First-principles data

When NiCoFe [I4mm] is calculated with GGA-PBEsol, the formation energy from the elements is 0.0 eV atom⁻¹. We ran HSE06@PBE on a 2D sheet of MoTe4Br [P-1] (thickness 1 layer) and found that its calculated min. direct gap is 1.609 eV. We ran GGA-PBEsol on aluminum [I4/mmm] and found that its volume is 16 Å^3/atom. Experiment gives Al (Fm-3m) a volume of 16.60 Å³/atom (diffraction). We ran GGA-PBE on the (010) Al3Ga surface [C2/m] (film thickness 11.7 Å) and found that its γ_surf is 0.8 J m-2. When V_Zr× in Zr2CO [R-3m] (28-atom simulation cell) is calculated with GGA-PBEsol, the near-Fermi-level density of states (DOS, window half-width ≈ 0.4 eV) is 0.269 states/eV per atom. When MoW2 [C2/m] is calculated with SevenNet-l3i5 (machine-learned potential), the volume is 16 Å^3/atom. When SnGeSi2O8 [C2] is calculated with r²SCAN, the volume is 15 Å^3/atom. When a 2D sheet of 1T-hafnium diselenide (thickness 1 layer) is calculated with r2SCAN+rVV10, the EA is 4.9 eV. We ran GGA-PBEsol on the (0001) surface of α-quartz GeO2 [P3121] (9.5 Å film) and found that its γ_surf is 0.6 J m-2. We ran optB88-vdW on the (010) surface of Pb4SnS3Te2 [I4mm] (6.2 Å film) and found that its E_vac − E_VBM is 3.9 eV. We ran r²SCAN on the (110) surface of ScTaMnCo [P4mm] (6.5 Å film) (remark: doubtful) and found that its γ_surf is 2.5 J m-2. When the (010) ZnHg2Te3 surface [Imm2] (film thickness 20.0 Å) is calculated with r²SCAN, the γ_surf is 0.2 J m-2.